According to HSEsol, NiAu (P4/nmm) (remark: doubtful: the cell isn't fully relaxed) has a total magnetic moment per atom of 0.46 μB/atom.
At the HSE06 level, Zn3Ag3PdCo2Sc3 (#44) shows a total magnetic moment per atom of 0.25 μB/atom.
According to PBEsol, GaGd3O (#221) (uniaxial [001] strain of -1.2%) (remark: not the ground state) has a total magnetic moment per atom of 4.26 μB/atom.
According to r2SCAN+SOC, Pd2NiSn (Fm-3m) (on the lattice of Pd2AgSn) has a total magnetic moment per atom of 0.13 μB/atom.
At the r²SCAN level, Pt6VTa (#65) shows a total magnetic moment per atom of 0.16 μB/atom.
According to LDA, HfMnH6 (#166) has a total magnetic moment per atom of 0.12 μB/atom.
According to HSE06, VRu2Si (Fm-3m) (at 5 GPa) (remark: not the ground state) has a total magnetic moment per atom of 0.25 μB/atom.
According to optB88-vdW, zincblende manganese telluride (using the MgTe cell parameters) has a total magnetic moment per atom of 2.49 μB/atom.
At the r2SCAN+rVV10 level, inverse Heusler SnRuMn2 (#216) (-1.5% (111) biaxial strain, out-of-plane dimension fixed) shows a total magnetic moment per atom of 2.00 μB/atom.
According to r2SCAN+SOC, Rh2FeMn3 (#123) has a total magnetic moment per atom of 2.53 μB/atom.
According to LAK, ZnCo (#221) (remark: doubtful) has a total magnetic moment per atom of 0.79 μB/atom.
Experiment gives unstrained GaCo4Y (alloy, P6/mmm) a saturation moment per atom of 0.7167 μB (4 K, magnetisation to 9 T). According to HSE06, GaCo4Y (#216) (uniaxially strained by -3% along [001], zero transverse strain) has a total magnetic moment per atom of 1.18 μB/atom.
According to PBEsol+U, SnMnIn2S4 (#121) has a total magnetic moment per atom of 0.00 μB/atom.
According to mTASK, Fe3VZr2 (#166) (remark: doubtful) has a total magnetic moment per atom of 0.62 μB/atom.
According to r2SCAN+D3(BJ), MnYSi (#129) (using the LaMnSi cell parameters) has a total magnetic moment per atom of 0.66 μB/atom.
According to r2SCANh, gadolinium aluminate (GdAlO3) (#167) has a total magnetic moment per atom of 1.40 μB/atom.
According to OFR2, AgCo2Ru (#156) (under an applied pressure of 3 GPa) has a total magnetic moment per atom of 0.78 μB/atom.
At the MS-B86bl level, CrAu5 (P4/mmm) (remark: not the ground state) shows a total magnetic moment per atom of 0.67 μB/atom.
At the TPSSh level, OsHBr6 (C2/m) (at 4 GPa) shows a total magnetic moment per atom of 0.00 μB/atom.
According to LAK, SnMnN2 (#122) (using the ZnSnN2 cell parameters) has a total magnetic moment per atom of 1.25 μB/atom.
At the rVV10 level, V2HfS2Se3Te (#8) shows a total magnetic moment per atom of 0.23 μB/atom.
In the lab, AlCoMn2 (F-43m) shows a net moment of 0.482 μB/atom (on a polycrystal). At the PBEsol level, AlCoMn2 (#216) (uniaxial [001] strain of -0.5%) (remark: doubtful) shows a total magnetic moment per atom of 0.50 μB/atom.
At the r2SCAN+rVV10 level, IrCoF6 (#148) (under an applied pressure of 3 GPa) shows a total magnetic moment per atom of 0.50 μB/atom.
At the PBEsol level, TaCrSrBaO6 (#216) (remark: not the ground state) shows a total magnetic moment per atom of 0.30 μB/atom.